Within SevenNet-0+D3(BJ) (machine-learned potential), Bi₂OTe₂ (space group C2/m, No. 12) is found to have a V/N of 27.1 Å3/atom.
TiIn₄N₅ (space group I4̄m2, No. 119) was studied in r2SCAN, where its V/N equals 14.9 Å3/atom.
Within MACE-MPA-0 (machine-learned potential), FeCu₂Ga₄ (space group I4/mmm, No. 139) is found to have a lowest Γ-point phonon frequency excluding acoustic modes (imaginary reported as negative) of 43.12 cm⁻¹.
Y6Ge3Se2S (space group C2/m) (+0.75% biaxial strain in the (001) plane) was studied in SevenNet-l3i5 (machine-learned potential), where its V/N equals 25.1 Å3/atom.
Within HSE06, YSbO₄ (space group I4₁/a, No. 88) is found to have a ρ_calc of 6.075 g/cm³, an average nearest-neighbor distance of 1.960 Å, an a of 5.202 Å, a unit-cell edge length c of 11.10 Å and a mean distance d_avg of the 8 nearest atoms from the Y site of 2.359 Å.
Within GW (G₀W₀@PBE), rock salt barium telluride (-1.5% isotropic strain within the (110) plane) is found to have a calculated min. direct gap of 2.811 eV.
Within r2SCAN, Pb₅SnS₂Te₄ (space group Pm, No. 6) (-3.6% isotropic strain within the (100) plane) is found to have a lowest Γ-point phonon frequency excluding acoustic modes (imaginary reported as negative) of 31.97 cm⁻¹.
Mg₂CoSn (space group P6₃/mmc, No. 194) was studied in LDA, where its electronic DOS in a window of about ±0.2 eV centered on the Fermi energy equals 0.562 states/eV per atom.
TaPt₃ (space group Fmmm, No. 69) was studied in PBEsol+SOC, where its electronic DOS in a window of about ±0.4 eV centered on the Fermi energy equals 0.462 states/eV per atom.
Within r2SCAN, BaSiF₆ (barium hexafluorosilicate) (space group R3̄m, No. 166) (uniaxial strain ∥ [0001]: +3%) (remark: without LO-TO splitting) is found to have a highest phonon wavenumber at q = 0 (without LO–TO splitting) of 710 cm⁻¹.
Ca₂ZnTe₃ (space group P6₃22, No. 182) was studied in HSE12, where its V/N equals 29.9 Å3/atom.
Within HSE06, BaC2N2Se2 (space group C2/c) is found to have a calculated min. direct gap of 4.624 eV.
TiS₂ (titanium disulfide) (space group I4₁/amd, No. 141) was studied in SOGGA, where its V/N equals 18.4 Å3/atom. In the lab, TiS2 (C2/m) shows a volume of 39.12 Å³/atom (diffraction).
BaY₂O₂ (space group I4/mmm, No. 139) was studied in HSE06, where its calculated E_g equals 0.00 eV.
TaRuRh2 (space group P4/mmm) was studied in MACE-MPA-0 (machine-learned potential), where its bulk elastic modulus equals 284 GPa.
Cd₂Zn₂Se₃Te (space group Pm, No. 6) (+6.75% [001]/[010] shear strain) was studied in PET-OMAD-S (machine-learned potential), where its lowest Γ-point phonon frequency excluding acoustic modes (imaginary reported as negative) equals 32.20 cm⁻¹.
La₂Ru₂SiGe (space group Imma, No. 74) was studied in r²SCAN+SOC, where its E_f equals -0.80 eV atom⁻¹.
Within PBEsol, L12 Ni₃In (uniaxial strain ∥ [110]: +1%) is found to have a magnetic moment per atom of 0.17 μB per atom.
Within rVV10, Hf₅S₃Se₅Te₂ (space group P3m1, No. 156) (under biaxial strain of +4.5% in the (0001) plane, other dimensions fixed) is found to have an E_strain of 37.22 meV per atom and an average in-plane stress (tensile positive) of 4.772 GPa.
Within LDA, Nb2Pb (space group I4/mmm) is found to have a C13 of 110.8 GPa, a C33 of 255.6 GPa, a C44 of 87.50 GPa, a ν_H of 0.285, a polycrystalline longitudinal elastic wave velocity v_l of 4.860 km/s and a polycrystalline shear wave velocity of 2.666 km/s.
Within PBEsol, Ti2ZrMo2 (space group R-3m) is found to have a V/N of 16.9 Å3/atom.
BaLuPd₂Ga₂ (space group P3̄m1, No. 164) was studied in r²SCAN+SOC, where its V/N equals 22.9 Å3/atom.
ordered W₀.₅Mo₀.₅ (space group Cmmm, No. 65) was studied in TPSS, where its electronic DOS in a window of about ±0.2 eV centered on the Fermi energy equals 0.534 states/eV per atom and its mean Fermi speed equals 7.686 10⁵ m/s.
CrRh₄ (space group I4/m, No. 87) (uniaxial strain ∥ [100]: +0.5%) was studied in rev-vdW-DF2, where its magnetic moment per atom equals 0.31 μB per atom.
Within GAM, KAg₃SnSe₄ (space group P4̄3m, No. 215) (remark: doubtful) is found to have an average high-frequency dielectric constant of 4.907 and an isotropically averaged refractive index n(λ → ∞) of 2.215.
Zr₂SSe₂Te (space group P3m1, No. 156) was studied in optB86b-vdW, where its V/N equals 26.0 Å3/atom.
Within PET-OMat-S (machine-learned potential), TiV₄W (space group F4̄3m, No. 216) (remark: without LO-TO splitting) is found to have a highest phonon wavenumber at q = 0 (without LO–TO splitting) of 375 cm⁻¹.
Within HLE16, hexagonal La2O3 (space group P-3m1) (+1.8% shear strain between [1-100] and [0001]) (remark: doubtful) is found to have a calculated E_g of 2.25 eV. In the lab, unstrained La2O3 (P-3m1) shows a band gap of 5.4 eV.
CsLiNiF₆ (space group P312, No. 149) was studied in DD-RSH-CAM, where its calculated E_g equals 8.33 eV.
Within PBEsol+D3, PSF₃ (thiophosphoryl fluoride) (space group Pmn2₁, No. 31) (under an applied pressure of 0.5 GPa) is found to have a lowest Γ-point phonon frequency excluding acoustic modes (imaginary reported as negative) of 67.26 cm⁻¹.
Within r2SCAN, YSc₂InN₄ (space group Cmmm, No. 65) (+0.5% isotropic strain within the (001) plane) is found to have a V/N of 12.7 Å3/atom.
Within PBEsol, BeCuGaSe₃ (space group Cm, No. 8) (remark: without LO-TO splitting) is found to have a highest phonon wavenumber at q = 0 (without LO–TO splitting) of 515 cm⁻¹.